| Crystal | Symmetry | System | Theory | Remark | Result | experiment |
|---|---|---|---|---|---|---|
| Ag7Al | I4/mmm, No. 139 | - | vdW-DF | doubtful: it includes the strain energy of another functional's geometry | E_f 0.04 eV atom⁻¹ | - |
| PS3F | Pc, No. 7 | - | HSE06+D3 | - | calculated min. direct gap 3.466 eV; hole eff. mass (directional harmonic avg.) 1.372 m0 | - |
| GeSe | P6_3/mmc, No. 194 | ε_biax = +2.4% in the (10-10) plane, all other strains zero | DFT-HSE06 | - | near-Fermi-level density of states (DOS, window half-width ≈ 0.2 eV) 0.036 states/eV per atom; strain energy Es 11.19 meV/atom; mean in-plane stress σ∥ (positive = tensile) 3.167 GPa | - |
| TiPtO4 | Imm2, No. 44 | - | r²SCAN+D3(BJ) | - | median energy of optical transitions 4.862 eV | - |
| NbRh | Cmmm, No. 65 | - | PBEsol+SOC | - | calculated VBM–CBM gap 0.00 eV | NbRh (L1_0, P4/mmm): band gap 0 eV (a metal, no gap) |
| KCaSbCl6 | P312, No. 149 | - | MS2 | doubtful | effective mass of electrons 1.31 m0 | - |
| C13H9BrN2O2Te | P2_1/c, No. 14 | - | rVV10 | - | bulk modulus B0 15 GPa | - |
| W | Pm-3n, No. 223 | uniaxial strain ε = -1% along [111] | SevenNet-l3i5 (machine-learned potential) | - | V/N 16.4 Å³/atom | unstrained W (Pm-3n): volume 16.42 Å³/atom (diffraction) |
| PbLa2O4 | Fd-3m, No. 227 | - | MACE-MPA-0 (machine-learned potential) | - | min. optical phonon freq. at Γ (imag. as negative) 50.20 cm-1 | - |
| Ti6Co5Ir | Immm | +2% uniaxial strain along [010] | DFT-HSE06 | - | V/N 14.1 Å³/atom | - |
| Ta6MoW4Co | Imm2, No. 44 | - | DFT-r2SCAN | - | lattice parameter a 4.529 Å; lattice parameter b 6.394 Å; length of lattice vector c 13.57 Å; mass per unit volume 16.70 g/cc; average nearest-neighbor distance ⟨dNN⟩ 2.756 Å | - |
| Bi2Te3 | C2/m, No. 12 | under 1 GPa | GFN1-xTB (tight binding) | - | V/N 27.3 Å³/atom | Bi2Te3 (R-3m) at ambient pressure: volume 33.87 Å³/atom (diffraction) |
| NbRh7 | Fm-3m, No. 225 | - | PBEsol+DMFT | - | largest long-lived d-shell local moment in the paramagnetic state 0.130 μB; max. instantaneous d moment 1.701 μB; quasiparticle mass enhancement 1/Z 1.191 | - |
| Co2Ag2Cu | R3m, No. 160 | - | EAM (force field) | - | V/N 13.9 Å³/atom | - |
| InAl4AsSb4 | Imm2, No. 44 | - | DFT-r2SCAN | - | effective mass of electrons 0.19 m0 | - |
| La2Pt8NiPd | P6/mmm | - | DFT-r2SCAN | - | mass per unit volume 15.27 g/cc; average nearest-neighbor distance ⟨dNN⟩ 2.713 Å; lattice parameter a 5.393 Å; length of lattice vector c 17.30 Å | - |
| MnZn3Te4 | R3m, No. 160 | parallel (FM) spin order | DFT-HSE06 | - | largest local magnetic moment (spin contribution) 4.429 μB | - |
| CaZnTi4O8 | Amm2 | - | r²SCAN+D3(BJ) | - | near-Fermi-level density of states (DOS, window half-width ≈ 0.4 eV) 0.419 states/eV per atom | - |
| Ag4CuNiSn2 | Pm, No. 6 | uniaxial strain ε = +1% along [100] | DFT-PBEsol | - | V/N 16.5 Å³/atom | - |
| CH7P7O4 | Pc, No. 7 | under 4.5 GPa | DFT (LDA) | doubtful | effective mass of electrons 1.64 m0 | - |
| MgC2 | P4_2/mnm, No. 136 | (110) plane strained biaxially by -0.75% | DFT-HSE06 | - | lattice parameter a 3.915 Å; length of lattice vector c 4.905 Å; mass per unit volume 2.135 g/cc; average nearest-neighbor distance ⟨dNN⟩ 1.544 Å; distance from carbon to the closest atom in its first coordination shell 1.242 Å; first-shell C bond distance (max.) 1.244 Å | unstrained MgC2 (tetragonal, P42/mnm): a = 3.92, c = 5.02 Å, density 2.1 g/cm³ |
| MoAu2 | P6/mmm | - | EAM (force field) | - | GH 43.31 GPa; Hill Young's modulus EH 120.2 GPa; stiffness matrix element C11 264.6 GPa; stiffness matrix element C12 160.3 GPa; stiffness matrix element C13 122.4 GPa; stiffness matrix element C33 267.9 GPa | - |
| KNiO6I | P312, No. 149 | - | DFT-PBEsol | - | bulk modulus B0 59 GPa | - |
| CaLi | Pm-3m | - | DFT (LDA) | - | E_f 0.02 eV atom⁻¹ | - |